DFT results

HSE06+D3(BJ) run on 1T-TiTe2 (P-3m1), +1.5% shear strain between [1-100] and [0001] finished: calculated band gap = 0.0 eV; vs experimental value: unstrained TiTe2 (P-3m1): band gap 0 eV (metallic, no gap)
HSE run on Cu2AlInW4O16 (C2) finished: calculated band gap = 2.3 eV
GGA-PBEsol run on NaAgHgGeSSe3 (P1) (remark: doubtful) finished: hole mass (harmonic mean over directions) = 1.003 m_e
BEEF-vdW run on GaAl2N3 (Imm2, orthorhombic), 12 GPa finished: volume = 10 Å³/atom
GGA-PBEsol run on B1 SrSe, ε_biax = -3.6% in the (001) plane finished: volume = 28 Å³/atom; vs experimental value: unstrained SrSe (Fm-3m): volume 30.23 Å³/atom (diffraction)
GGA-PBEsol run on ordered K0.5Rb0.5LiCdO2 (Cm, monoclinic) finished: hole mass (harmonic mean over directions) = 0.928 m_e, shear modulus (Hill average) = 31.07 GPa, Young's modulus (Hill average) = 79.97 GPa, highest zone-centre vibration of the computed cell = 498.4 cm⁻¹, energy of mixing from RbLiCdO2 and KLiCdO2 in the P3m1 structure = 3.762 meV/atom, Poisson's ratio (Hill average) = 0.287
GGA-PBEsol run on ordered Ag2Si0.5Ge0.5Te3 (Cm, monoclinic) finished: formation energy = 0.0 eV/atom
DFT-LDA run on Sn3PbSi2 (Imm2) finished: lowest optical phonon at the zone centre (negative if imaginary) = 39.89 cm⁻¹
GGA-PBEsol run on Cs2PdH3Cl (Amm2, orthorhombic) finished: lowest optical phonon at the zone centre (negative if imaginary) = 50.11 cm⁻¹, mean electronic relative permittivity = 3.300, long-wavelength refractive index (mean over directions) = 1.817
GGA-PBEsol run on AuAgIn2 (Pm) (remark: doubtful: it relaxed to a cell whose proportions differ from the given one's by over 8%) finished: Poisson's ratio (Hill average) = 0.377, longitudinal speed of sound in a polycrystal = 3.173 km/s, transverse speed of sound in a polycrystal = 1.410 km/s, elastic Debye temperature = 173.4 K
MACE-MPA-0 (machine-learned potential) run on BaLaCuO4 (I4mm) finished: volume = 15 Å³/atom
HSE run on Bi2O2Se (I4/mmm, tetragonal), ε_biax = +3% in the (100) plane finished: calculated smallest direct gap = 1.739 eV, energy relative to the unstrained cell = 14.89 meV/atom, mean in-plane stress, positive in tension = 4.180 GPa
GGA-PBEsol run on orthorhombic perovskite YScO3 finished: static dielectric constant = 27; vs experimental value: YScO3 (amorphous): static permittivity 17 (film)
HSE run on Ir3RhP4S4 (R3, rhombohedral) finished: density = 8.643 g/cm³, mean distance to the nearest neighbour = 2.217 Å, lattice constant a = 7.970 Å, lattice constant c = 9.763 Å, mean distance from Ir to its 6 nearest neighbours = 2.365 Å, mean distance from Rh to its 6 nearest neighbours = 2.368 Å
r²SCAN run on RhAg (Pm-3m, cubic) finished: formation energy = 0.4 eV/atom
HSE run on CuCoPd2As2 (P-4m2, tetragonal) finished: net magnetic moment = 0.2 μB/atom
MACE-MPA-0 (machine-learned potential) run on YMnIr2Al (I-4m2, tetragonal) (remark: not the ground state; without LO-TO splitting) finished: highest zone-center phonon frequency = 294 cm-1
GGA-PBEsol run on ordered MgSn0.5Si0.5O3 (R3, rhombohedral) finished: mean electron effective mass = 0.37 m_e
MACE-MPA-0 (machine-learned potential) run on pyrochlore Lu2Zr2O7 (Fd-3m, cubic) finished: bulk modulus = 166 GPa
GGA-PBEsol run on Na3Ag3Sb2 (R-3m, rhombohedral) (remark: without LO-TO splitting) finished: highest zone-center phonon frequency = 224 cm-1
r²SCAN run on Ti3VCN (Imm2) finished: density = 4.896 g/cm³, mean distance to the nearest neighbour = 2.023 Å, lattice constant a = 4.060 Å, lattice constant b = 4.218 Å, lattice constant c = 8.737 Å, mean distance from the V site to its 3 nearest neighbours = 2.026 Å
DFT-LDA run on Ba2MgZnGe2 (P-4m2) finished: volume = 26 Å³/atom
PET-OMat-S (machine-learned potential) run on Li4SrSb2 (R-3m) (remark: without LO-TO splitting) finished: highest zone-center phonon frequency = 375 cm-1
r²SCAN run on W3Si4 (I4/mmm, tetragonal), +3.38% [110]/[001] shear strain finished: lowest optical phonon at the zone centre (negative if imaginary) = 130.1 cm⁻¹
HSE run on LiC2HO2 (P-1, triclinic) (remark: doubtful: the step to a band edge, which was taken from another method's bands, may not hold here) finished: calculated smallest direct gap = 4.680 eV
HSE run on ordered Sn0.5Ge0.5Se2 (Cmmm, orthorhombic) finished: calculated band gap = 0.0 eV
AFQMC run on NaO (C2/m, monoclinic) finished: cohesive energy = 3.144 eV/atom
PBEsol+D3 run on ordered Ga1.5Al0.5NP (Amm2, orthorhombic) finished: formation energy = -0.5 eV/atom
GGA-PBEsol run on RbCuS (P63/mmc) finished: hole mass (harmonic mean over directions) = 0.220 m_e, shear modulus (Hill average) = 28.23 GPa, Young's modulus (Hill average) = 70.51 GPa, elastic constant C11 = 113.5 GPa, elastic constant C12 = 41.11 GPa
r²SCAN run on ordered Mg0.5Hg0.5SnAs1.5P0.5 (P1, triclinic), (001) biaxial strain, ε_∥ = +2.25%, ε_⊥ = 0 (remark: without LO-TO splitting) finished: highest zone-center phonon frequency = 316 cm-1
rVV10 run on CuAlSe2 (Pm, monoclinic), 0.5 GPa finished: lattice constant a = 3.916 Å, lattice constant b = 3.916 Å, lattice constant c = 5.607 Å, density = 4.799 g/cm³, mean distance to the nearest neighbour = 2.498 Å, mean distance from the Se site to its 4 nearest neighbours = 2.501 Å; vs experimental value: CuAlSe2 (chalcopyrite, I-42d) at ambient pressure: density 4.7 g/cm³
LAK run on Bi4Se3O4 (Amm2, orthorhombic) (remark: doubtful: it includes the strain energy of another functional's geometry) finished: formation energy = -0.9 eV/atom